DFT results

Within r2SCAN+U, o-FeLuO3 is found to have an average volume per atom of 11.0 A^3/atom. In the lab, it shows a volume of 10.94 Å³/atom (diffraction).
Within r²SCAN, ThBaP2 in P6_3/mmc, No. 194 is found to have an enthalpy of formation of -1.59 eV atom⁻¹.
The (210) surface of tetragonal PbTiO3 in P4mm was studied in r²SCAN, where its surface formation energy equals 0.87 J/m^2.
Within r²SCAN, Sr2NaAsF10 in Cmcm, No. 63 is found to have a crystal density of 4.33 g cm⁻³ and a cohesive energy per atom of 4.21 eV atom⁻¹.
Within PBEsol against the same mixture relaxed again, Hf15AcLaSr15O48 in P1, No. 1 (compare: mixture) is found to have an energy above the competing phase assemblage at the GGA-PBEsol level of 16 meV/atom.
Within an estimate of Ce³⁺'s light (PBEsol ΔSCF and a learned potential's force constants), gadolinium aluminum garnet in Ia-3d, No. 230 is found to have a predicted Stokes shift ΔS of the Ce³⁺ activator of 0.23 eV and an est. emission FWHM per band (Ce³⁺ doublet, 300 K) of 209 meV.
Within HSEsol, RuMg8Ag16Si7Se32 in P-42m, No. 111 is found to have an enthalpy of formation of -0.58 eV atom⁻¹.
Within r²SCAN, Mo8AlSi15 in P4mm is found to have a shear modulus of elasticity of 183 GPa and an elastic modulus of 427 GPa.
Fe16ZrHf3Sc4(10-11) in R3m, No. 160 was studied in r²SCAN, where its surface formation energy equals 2.35 J/m^2.
LaMg2TaN4 in I-42m was studied in r²SCAN, where its shear modulus of elasticity equals 53 GPa and its elastic modulus equals 139 GPa.
Within HSE06, Al2In3Be2Si2N9 in Pna2_1, No. 33 is found to have a computed bandgap energy of 3.73 eV.
danburite (CaSi2B2O8) was studied in r²SCAN, where its crystal density equals 2.99 g cm⁻³, its energy relative to the most stable decomposition products equals -13 meV/atom and its cohesive energy per atom equals 6.57 eV atom⁻¹. Experiment gives it a density of 3 g/cm³ (danburite, 298 K).